crystal & symmetry & system & method & remark & result & lab value \\
\hline
Cs$_2$PbHgBr$_6$ & P4/mmm & - & SevenNet-0 (machine-learned potential) & - & Voigt–Reuss–Hill shear modulus 7.67 GPa; VRH Young's modulus 20.56 GPa; C$_{11}$ 39.35 GPa; C$_{12}$ 10.68 GPa; C$_{13}$ 13.01 GPa; C$_{33}$ 40.95 GPa & - \\
rhombohedral GeSe & R3m & - & MACE-MPA-0 (machine-learned potential) & - & Voigt–Reuss–Hill shear modulus 14.87 GPa; VRH Young's modulus 38.24 GPa; C$_{11}$ 80.97 GPa; C$_{12}$ 24.92 GPa; C$_{13}$ 23.57 GPa; C$_{33}$ 22.89 GPa & - \\
HfN & Fm-3m & on the lattice of TiN & MACE-MPA-0 (machine-learned potential) & - & Voigt–Reuss–Hill shear modulus 227.2 GPa; VRH Young's modulus 602.4 GPa; C$_{11}$ 1151 GPa; C$_{12}$ 287.9 GPa; C$_{44}$ 143.4 GPa; Poisson's ratio from the Hill-averaged bulk and shear moduli 0.326 & unstrained HfN (cubic, Fm-3m): Poisson's ratio = 0.25; unstrained HfN (rock salt, Fm-3m): shear modulus = 174 GPa, Young's modulus = 498 GPa (orientation average from single-crystal elastic constants) \\
rocksalt HgTe & - & initial structure: P3121 & MACE-MPA-0 (machine-learned potential) & doubtful: the cell's symmetry or starting geometry may have kept it from a lower structure & Voigt–Reuss–Hill shear modulus 13.95 GPa; VRH Young's modulus 37.93 GPa; C$_{11}$ 68.03 GPa; C$_{12}$ 33.56 GPa; C$_{44}$ 12.10 GPa & HgTe (F-43m): shear modulus = 14.7 GPa, Young's modulus = 39.4 GPa (290 K, Hill average from single-crystal stiffnesses) \\
MgCdZn$_2$S$_4$ & Pm & - & PET-MAD-S 1.6 (machine-learned potential) & - & Voigt–Reuss–Hill shear modulus 24.68 GPa; VRH Young's modulus 65.89 GPa & - \\
HfSnSiGeO$_8$ & I$\bar{4}$m2 & - & SevenNet-0 (machine-learned potential) & - & Voigt–Reuss–Hill shear modulus 83.27 GPa; VRH Young's modulus 218.6 GPa; C$_{11}$ 335.9 GPa; C$_{12}$ 69.80 GPa; C$_{13}$ 134.3 GPa; C$_{33}$ 434.7 GPa & - \\
Mg$_2$HgZnO$_4$ & Imm2 & - & MACE-MPA-0 (machine-learned potential) & - & Voigt–Reuss–Hill shear modulus 48.71 GPa; VRH Young's modulus 128.9 GPa; highest Γ-point phonon frequency of the simulation cell 513.8 cm⁻¹; energy per atom referenced to the P4mm-ordered phase with 29% unlike pairs -3.080 meV per atom & - \\
SnGe2Si3N8 & Pm & - & PBE & - & Voigt–Reuss–Hill shear modulus 79.84 GPa; VRH Young's modulus 204.2 GPa; Poisson's ratio from the Hill-averaged bulk and shear moduli 0.279; H$_V$ (empirical estimate) 12.06 GPa; longitudinal wave speed c$_L$ in a polycrystal 7.621 km/s & - \\
MgHg$_5$Se$_3$Te$_3$ & P3m1 & - & PET-OMat-S (machine-learned potential) & - & Voigt–Reuss–Hill shear modulus 12.85 GPa; VRH Young's modulus 34.48 GPa; C$_{11}$ 55.48 GPa; C$_{12}$ 30.44 GPa; C$_{13}$ 23.77 GPa; C$_{33}$ 59.94 GPa & - \\
LuGaAl$_2$O$_6$ & R3 & - & MACE-MPA-0 (machine-learned potential) & - & Voigt–Reuss–Hill shear modulus 90.91 GPa; VRH Young's modulus 235.3 GPa; C$_{11}$ 344.8 GPa; C$_{12}$ 156.9 GPa; C$_{13}$ 105.2 GPa; C$_{33}$ 302.0 GPa & - \\
Ru$_6$GaSn & P$\bar{6}$m2 & - & SevenNet-l3i5 (machine-learned potential) & - & Voigt–Reuss–Hill shear modulus 15.61 GPa; VRH Young's modulus 45.84 GPa; C$_{11}$ 259.4 GPa; C$_{12}$ 241.6 GPa; C$_{13}$ 214.4 GPa; C$_{33}$ 350.8 GPa & - \\
InBAsBi & R3m & - & PET-MAD-S 1.6 (machine-learned potential) & - & Voigt–Reuss–Hill shear modulus 36.32 GPa; VRH Young's modulus 90.44 GPa; C$_{11}$ 104.2 GPa; C$_{12}$ 32.96 GPa; C$_{13}$ 29.69 GPa; C$_{33}$ 143.4 GPa & - \\
ScGa3O6 & P-3m1 & - & MACE-MPA-0 (machine-learned potential) & - & Voigt–Reuss–Hill shear modulus 75.52 GPa; VRH Young's modulus 197.9 GPa; C$_{11}$ 275.2 GPa; C$_{12}$ 160.4 GPa; C$_{13}$ 110.2 GPa; C$_{33}$ 258.7 GPa & - \\
2H-Si & - & - & GFN1-xTB (tight binding) & - & Voigt–Reuss–Hill shear modulus 44.86 GPa; VRH Young's modulus 114.0 GPa; ΔE vs. the cubic diamond phase 17.49 meV per atom; Poisson's ratio from the Hill-averaged bulk and shear moduli 0.271; H$_V$ (empirical estimate) 6.774 GPa & Si (Fd-3m): shear modulus = 68.9 GPa, Young's modulus = 169 GPa (along cantilever length), Vickers hardness = 12 GPa; Si (diamond cubic, Fd-3m): Poisson's ratio = 0.28 (300 K, (100) orientation) \\
NiRh$_2$ & Immm & - & MACE-MPA-0 (machine-learned potential) & - & Voigt–Reuss–Hill shear modulus 108.4 GPa; VRH Young's modulus 283.5 GPa; Poisson's ratio from the Hill-averaged bulk and shear moduli 0.307; longitudinal wave speed c$_L$ in a polycrystal 5.942 km/s; speed of sound (shear waves, polycrystal) 3.134 km/s; θ$_D$^el 440.7 K & - \\
CdZnPbO$_4$ & Pmma & - & r2SCAN & - & Voigt–Reuss–Hill shear modulus 44.06 GPa; VRH Young's modulus 119.5 GPa; Poisson's ratio from the Hill-averaged bulk and shear moduli 0.356; longitudinal wave speed c$_L$ in a polycrystal 5.003 km/s; speed of sound (shear waves, polycrystal) 2.367 km/s & - \\
Pt & - & - & CHGNet 0.3.0 (machine-learned potential) & - & Voigt–Reuss–Hill shear modulus 27.35 GPa; VRH Young's modulus 79.01 GPa; C$_{11}$ 256.3 GPa; C$_{12}$ 226.6 GPa; C$_{44}$ 41.16 GPa; Poisson's ratio from the Hill-averaged bulk and shear moduli 0.444 & shear modulus = 61 GPa (fcc), Young's modulus = 170 GPa (polycrystal, wire), C11 = 346.7 GPa (single crystal, 300 K), C12 = 245.8 GPa (single crystal, 300 K, inelastic X-ray scattering), C44 = 76 GPa (fcc), Poisson's ratio = 0.39 \\
SnSSe & P3m1 & constrained to the GeSSe lattice & PBE+D3(BJ) & - & Voigt–Reuss–Hill shear modulus 33.25 GPa; VRH Young's modulus 86.62 GPa; C$_{11}$ 183.3 GPa; C$_{12}$ 63.08 GPa; C$_{13}$ 35.22 GPa & - \\
zincblende GaN & F$\bar{4}$3m & - & MACE-MPA-0 (machine-learned potential) & - & Voigt–Reuss–Hill shear modulus 97.86 GPa; VRH Young's modulus 242.0 GPa; energy difference ΔE with respect to the wurtzite phase 12.98 meV per atom; Poisson's ratio from the Hill-averaged bulk and shear moduli 0.236; H$_V$ (empirical estimate) 14.78 GPa; longitudinal wave speed c$_L$ in a polycrystal 6.901 km/s & Knoop hardness = 1830 kgf/mm² (zincblende); GaN (F-43m): Young's modulus = 293 GPa (film, Berkovich nanoindentation); GaN (P63mc): Poisson's ratio = 0.18 (single crystal, 298 K), longitudinal speed of sound = 7.799 km/s (single crystal, average of measured single-crystal elastic constants); GaN (wurtzite, P63mc): shear modulus = 121 GPa (single crystal, indentation) \\
CoFePt$_3$Ni$_3$ & P$\bar{4}$m2 & - & PET-OMat-S (machine-learned potential) & - & Voigt–Reuss–Hill shear modulus 85.73 GPa; VRH Young's modulus 221.4 GPa; C$_{11}$ 245.8 GPa; C$_{12}$ 145.8 GPa; C$_{13}$ 135.9 GPa; C$_{33}$ 265.3 GPa & - \\
HfTaSi$_4$ & F222 & - & PET-OMAD-S (machine-learned potential) & - & Voigt–Reuss–Hill shear modulus 110.9 GPa; VRH Young's modulus 268.9 GPa & - \\
WNbMo2 & Imm2 & - & PET-OMat-S (machine-learned potential) & - & Voigt–Reuss–Hill shear modulus 98.47 GPa; VRH Young's modulus 260.3 GPa; Poisson's ratio from the Hill-averaged bulk and shear moduli 0.322; longitudinal wave speed c$_L$ in a polycrystal 5.627 km/s; speed of sound (shear waves, polycrystal) 2.884 km/s; θ$_D$^el 378.3 K & - \\
Cd$_3$HgSTe$_3$ & Pm & - & RPBE & - & Voigt–Reuss–Hill shear modulus 13.51 GPa; VRH Young's modulus 36.29 GPa; Poisson's ratio from the Hill-averaged bulk and shear moduli 0.344; longitudinal wave speed c$_L$ in a polycrystal 3.138 km/s; speed of sound (shear waves, polycrystal) 1.532 km/s; θ$_D$^el 157.6 K & - \\
Sn6O & P-31c & - & GFN1-xTB (tight binding) & - & Voigt–Reuss–Hill shear modulus 64.10 GPa; VRH Young's modulus 172.6 GPa; C$_{11}$ 285.0 GPa; C$_{12}$ 147.8 GPa; C$_{13}$ 128.5 GPa; C$_{33}$ 301.2 GPa & - \\